First-principles data

BiIn₂O₃F₃ (space group Pbcm)
functional: r2SCAN+rVV10
enthalpy of formation: -2.22 eV atom⁻¹

SrMg₂P₂ (space group P3̄m1)
functional: r2SCANh
enthalpy of formation: -1.17 eV atom⁻¹

Fe₂MnGe (space group Cmcm)
functional: r2SCAN meta-GGA
enthalpy of formation: -0.06 eV atom⁻¹

TcPt₃ (space group R3̄m)
functional: r2SCAN meta-GGA
enthalpy of formation: -0.11 eV atom⁻¹

alpha-gallium sesquioxide (space group R3̄c)
functional: r2SCAN+rVV10
enthalpy of formation: -2.12 eV atom⁻¹
observed: Ga2O3 (C2/m): formation enthalpy = -1080 kJ/mol (298 K)

MgSc₄N₃F (space group P3m1)
functional: r2SCAN meta-GGA
enthalpy of formation: -2.04 eV atom⁻¹

ThPd3 (space group P63/mmc)
functional: r2SCAN meta-GGA
enthalpy of formation: -0.94 eV atom⁻¹

ordered Hg₀.₂₅Cd₀.₇₅Se₂ (space group R3̄)
functional: r2SCAN+rVV10
enthalpy of formation: -0.37 eV atom⁻¹

HfAl₄C₄ (space group P3̄m1)
functional: r2SCAN meta-GGA
enthalpy of formation: -0.41 eV atom⁻¹

Hf₂Zr₂TiC₃N₂ (space group C2/m)
functional: r2SCAN meta-GGA
enthalpy of formation: -1.41 eV atom⁻¹

Bi4V2W2O17 (space group P1)
functional: r2SCAN+U
enthalpy of formation: -1.96 eV atom⁻¹

Tl₃Sc(AsO₄)₄ (space group C2/m)
functional: r2SCAN+rVV10
enthalpy of formation: -1.49 eV atom⁻¹

Hf₂GeB₂ (space group P6₃/mmc)
functional: r2SCAN meta-GGA
enthalpy of formation: -0.85 eV atom⁻¹

Mg3P2 (space group P42/nmc)
functional: r2SCAN meta-GGA
enthalpy of formation: -0.80 eV atom⁻¹
observed: Mg3P2 (Ia-3): formation enthalpy = -464.42 kJ/mol (298 K)

AlV2Se4 (space group P21/m)
functional: r2SCAN+rVV10
enthalpy of formation: -1.00 eV atom⁻¹

Co₂NiSi (space group F4̄3m)
functional: r2SCAN meta-GGA
enthalpy of formation: -0.22 eV atom⁻¹

Cs₃Li₂MgPSeS (space group P2₁/m)
functional: rev-vdW-DF2
enthalpy of formation: -1.06 eV atom⁻¹

Ag₁₁ScRuO₄(PO₄)₃ (space group P1)
functional: r2SCAN meta-GGA
enthalpy of formation: -1.24 eV atom⁻¹

Cs2SiP2 (space group Ibam)
functional: r2SCAN meta-GGA
enthalpy of formation: -0.62 eV atom⁻¹

NiZr2N2Se2 (space group R-3m)
functional: r2SCAN meta-GGA
enthalpy of formation: -1.44 eV atom⁻¹

ordered Cd₀.₅Zn₀.₅Se₀.₅S₀.₅ (space group Pmn2₁)
functional: r2SCAN meta-GGA
enthalpy of formation: -0.84 eV atom⁻¹

HfNbC₂ (space group P4/mmm)
functional: r2SCAN meta-GGA
enthalpy of formation: -0.86 eV atom⁻¹

zinc silicon diphosphide (space group Pca2₁)
functional: HSE06 hybrid DFT
enthalpy of formation: -0.39 eV atom⁻¹
observed: ZnSiP2 (I-42d): formation enthalpy = -123.9 kJ/mol

Fe₆CoGe (space group P4/mmm)
functional: r2SCAN meta-GGA
enthalpy of formation: -0.07 eV atom⁻¹

rock-salt holmium monotelluride (space group Fm3̄m)
functional: r2SCAN+rVV10
enthalpy of formation: -1.50 eV atom⁻¹

Ca5B3N6 (space group Im-3m)
functional: r2SCAN+rVV10
enthalpy of formation: -1.31 eV atom⁻¹

Zr4C3H2 (space group R-3m)
functional: r2SCAN meta-GGA
enthalpy of formation: -0.96 eV atom⁻¹

PtBe (space group R3̄m)
functional: r2SCAN meta-GGA
enthalpy of formation: -0.45 eV atom⁻¹

Na₂Pd₆Si (space group Fm3̄m)
functional: r2SCAN meta-GGA
enthalpy of formation: -0.33 eV atom⁻¹

Ir4Sb3Te5 (space group R3)
functional: r2SCAN meta-GGA
enthalpy of formation: -0.42 eV atom⁻¹

KTaO3 (space group Pm-3m)
functional: HSE06 hybrid DFT
enthalpy of formation: -2.74 eV atom⁻¹
observed: formation enthalpy = -1408 kJ/mol (perovskite, powder, calorimetry)

ordered CuGaW₁.₅Mo₀.₅O₈ (space group Pc)
functional: HSE06 hybrid DFT
enthalpy of formation: -1.80 eV atom⁻¹